crystal & symmetry & case & functional & remark & result & measured \\
\hline
trigonal ZrTi2Te6 & P-31m & - & r2SCAN+rVV10 & - & mean atomic volume 29 Å^3/atom & - \\
Rb2AuAgSe2 & C2/m & - & WC & - & mean atomic volume 36 Å^3/atom & - \\
tetragonal CsSrH2F & P4/mmm & external pressure of 1.5 GPa & BEEF-vdW & without LO-TO splitting & highest optical phonon frequency at Γ 1059 cm^-1 & - \\
A15 Fe & Pm-3n & - & HSE12 & - & average DOS within approximately ±0.2 eV of the Fermi level 0.254 states/eV per atom; DOS spin polarization near E_F -18.78 %; max. atomic spin moment m_s 3.234 μB & Fe (γ (fcc), Fm-3m): ordered moment = 0.7 μB (for Fe, approximate, metastable γ-Fe at low temperature) \\
monoclinic Zr2RuGe & P2_1/m & in the Zr2CoGe lattice & SevenNet-0 (machine-learned potential) & without LO-TO splitting & highest optical phonon frequency at Γ 249 cm^-1 & - \\
cubic VW & Pm-3m & superlattice period 1 + 1 & DFT-HSE06 & - & average DOS within approximately ±0.4 eV of the Fermi level 0.739 states/eV per atom & - \\
rhombohedral ordered LiMg0.5Hg0.5F3 & R3 & - & QSGW & - & calculated smallest valence-to-conduction band gap at the same k-point 8.368 eV & - \\
cubic Nb3Ru & Pm-3n & - & DFT-PBEsol & - & bulk elastic modulus 226 GPa & - \\
triclinic ordered MoSe1.25S0.25Te0.5 & P1 & - & TASK & - & calculated smallest valence-to-conduction band gap at the same k-point 1.436 eV & - \\
hexagonal MoP & P-6m2 & - & DFT (LDA) & - & average DOS within approximately ±0.2 eV of the Fermi level 0.408 states/eV per atom; ⟨v_F⟩ 6.007 10⁵ m/s & - \\
ZrSiO4 & P63mc & - & GAM & - & calculated smallest valence-to-conduction band gap at the same k-point 4.500 eV & - \\
tetragonal ordered Hf0.5Ti0.5Ru & P4/mmm & in the HfRu2In lattice & DFT-PBEsol & - & ρ_0λ within the basal plane 18.53 10⁻¹⁶ Ω m²; bulk resistivity × MFP, c direction 19.23 10⁻¹⁶ Ω m² & - \\
rhombohedral ordered In0.5Ga0.5Sb0.25As0.75 & R3m & - & r2SCAN+D4 & - & mean atomic volume 27 Å^3/atom & - \\
tetragonal CsPb2F5 & I4/mmm & uniaxial strain ∥ [100]: -0.8% & PET-MAD-S 1.6+D3(BJ) (machine-learned potential) & - & mean atomic volume 19 Å^3/atom & - \\
cubic Ca3MgTe4 & Pm-3m & - & DFT-r2SCAN & - & formation energy -1.6 eV atom⁻¹ & - \\
rhombohedral SrZrO3 & R3c & - & MS-B86bl & - & formation energy -3.2 eV atom⁻¹ & SrZrO3 (orthorhombic perovskite, Pnma): formation enthalpy = -1768 kJ/mol (powder, 298.15 K, emf third-law analysis combined with binary oxide data) \\
trigonal SnPt2Se6 & P-3m1 & (0001) in-plane biaxial strain of +1.5% & rVV10 & - & min. optical phonon freq. at Γ (imag. as negative) 25.62 cm^-1 & - \\
RbC2N2Br & C2/m & -1.5% biaxial strain in the (001) plane & DSH & - & calculated bandgap energy 9.4 eV & - \\
tetragonal In2TeS4 & I4/m & - & PET-OMAD-S (machine-learned potential) & - & G_H 16.68 GPa; polycrystalline Young's modulus (Hill) 39.57 GPa; elastic constant C11 41.80 GPa; elastic constant C12 0.34 GPa; elastic constant C13 9.88 GPa; elastic constant C33 78.94 GPa & - \\
monoclinic MgTiF6 & C2/m & - & DFT-HSE06 & doubtful: it includes the strain energy of another functional's geometry & formation energy -3.7 eV atom⁻¹ & - \\
orthorhombic Ti3MoSi2 & Fmm2 & - & DFT-PBEsol & - & bulk elastic modulus 175 GPa & - \\
Cu3AuInSn & P3m1 & - & DFT-HSE06 & - & average DOS within approximately ±0.2 eV of the Fermi level 0.265 states/eV per atom & - \\
cubic MgPt6Ag & Fm-3m & - & DFT-r2SCAN & - & crystal density 17.51 g cm⁻³; average nearest-neighbor distance ⟨d_NN⟩ 2.795 Å; unit-cell edge length a 7.906 Å; average distance from the Ag site to its 12 nearest neighbors 2.795 Å & - \\
TiNbRu4Al2 & P4/mmm & - & GAM & - & formation energy -0.7 eV atom⁻¹ & - \\